Computed values

hybrid DFT (HSE06) gives the point defect V_Se (q = 0) (5-fold site) in SrLaAgSe3 (space group Cmcm, no. 63) (calculated in a cell of 36 atoms) a calculated width of the largest electronic gap close to EF of 1.214 eV and a calculated E_LUMO − E_HOMO of 1.214 eV. r2SCAN+SOC gives Ge substituting for In in Ba5Pt2In (space group Fmmm) (1 in 4) (remark: doubtful: it includes the strain energy of another functional's geometry) a substitution energy E_sub of -0.26 eV. DFT (r2SCAN) predicts that Ag6GeSO8 (space group I4_1/amd, no. 141) has an atomic volume of 13.9 Å^3/atom. In the lab, Ag6GeSO8 (I41/amd) shows a volume of 14.42 Å³/atom (diffraction). DFT (r2SCAN) gives the point defect V_Al (q = 0) (next to 6 Al, 4 Ti and 2 Zr) in ZrTi2Al5 (space group C2/m, no. 12) (calculated in a cell of 32 atoms) a DOS near EF (about ±0.4 eV) of 0.522 states/eV per atom. hybrid DFT (HSE06) predicts that a (010)-oriented Ba3Cu2O5 surface (space group Immm, no. 71) (8.1-Å-thick slab) (remark: doubtful: it includes the strain energy of another functional's geometry) has a γ_surf of 0.57 J/m^2. r2SCAN+D3(BJ) predicts that a 2D slab of RhTeBr (space group P3m1, no. 156) (2 monolayers) has a cleavage energy Ecl of 0.38 J/m^2. MS0 predicts that a (100)-oriented Mg3SnSe4 surface (space group I-42m, no. 121) (12.3-Å-thick slab) has an ionization potential of 5.64 eV. DSH gives the point defect Y_Hf in hafnium germanate (space group P4/nbm, no. 125) (1 out of 8) a calculated E_LUMO − E_HOMO of 0.000 eV, a total spin magnetic moment of the cell of 1 μ_B and a highest spin moment of any atom of 0.058 μ_B. DFT (PBEsol) gives the point defect Zr_i (q = 0) in Sc6ZrSe8 (space group I4/mmm, no. 139) (calculated in a cell of 30 atoms) a DOS near EF (about ±0.4 eV) of 0.521 states/eV per atom. DFT (PBEsol) predicts that NbNiCuAl (space group F-43m, no. 216) has an atomic volume of 13.4 Å^3/atom. MS2 predicts that Hf8B5C3 (space group I4/mmm, no. 139) has a DOS near EF (about ±0.4 eV) of 0.395 states/eV per atom. DFT (PBEsol) gives the point defect Bi_S (q = 0) in KBiSTe (space group R3m, no. 160) (28-atom cell, μi = μi(pure element)) an energy of formation of 2.57 eV. DFT (LDA) gives Ta6PdPt (space group Pm-3, no. 200) a formation enthalpy of -0.31 eV per atom. DFT (LDA) gives a neutral Rh vacancy in Ca2RhZn3 (space group R-3m) (24-atom cell, from the pure elements) (remark: doubtful: it includes the strain energy of another functional's geometry) an energy of formation of 1.99 eV. HSEsol gives the point defect V_Ag (q = 0) (site 1 of 2) in Ba5Ag2Sn (space group Fmmm, no. 69) (calculated in a cell of 32 atoms) a DOS near EF (about ±0.4 eV) of 0.800 states/eV per atom. MACE-MPA-0 (machine-learned potential) predicts that a (110)-oriented YTi2Co3 surface (space group P4/mmm, no. 123) (10.5-Å-thick slab) has a γ_surf of 1.32 J/m^2. DFT (r2SCAN) gives YScPd2 (space group Immm) a calculated band-gap energy of 0.00 eV. MACE-MPA-0 (machine-learned potential) gives the point defect N_i (q = 0) in Ta4Al2CN (space group P-3m1, no. 164) (32-atom cell, μi = μi(pure element)) an energy of formation of -1.93 eV. r2SCAN+rVV10 predicts that a (100)-oriented CoNiGe surface (space group Pmc2_1, no. 26) (9.4-Å-thick slab) has a DOS near EF (about ±0.2 eV) of 0.554 states/eV per atom, a spin polarization P close to the Fermi level of -13.34 % and a highest spin moment of any atom of 1.748 μ_B. hybrid DFT (HSE06) gives the point defect Bi_Ca in antiperovskite Ca3SnO (space group Pm-3m, no. 221) (1 out of 21) (remark: doubtful: the cell isn't fully relaxed) a calculated width of the largest electronic gap close to EF of 0.379 eV and a calculated E_LUMO − E_HOMO of 0.000 eV. DFT (PBEsol) gives the point defect Ti_Na (q = 0) in sodium lanthanum titanate (space group R3, no. 146) (40-atom cell, μi = μi(pure element)) an energy of formation of 0.28 eV. r2SCAN+D3(BJ) gives HfTaTi2Se8 (space group Cm, no. 8) a formation enthalpy of -1.26 eV per atom. rVV10 predicts that VMo2TaS8 (space group P-6m2, no. 187) has a DOS near EF (about ±0.4 eV) of 0.303 states/eV per atom, a spin polarization P close to the Fermi level of -17.37 % and a highest spin moment of any atom of 0.802 μ_B. DFT (r2SCAN) predicts that the point defect Si_Ga (site 1 of 3) in a sheet of InGa3Se4 (x_Si = 16.7%) has a vertical height h between the lowest and highest atoms of 4.952 Å, a mean distance between the dopant and its 4 nearest neighbours of 2.471 Å and a per-atom area change ΔA/A0 of 1.246 %.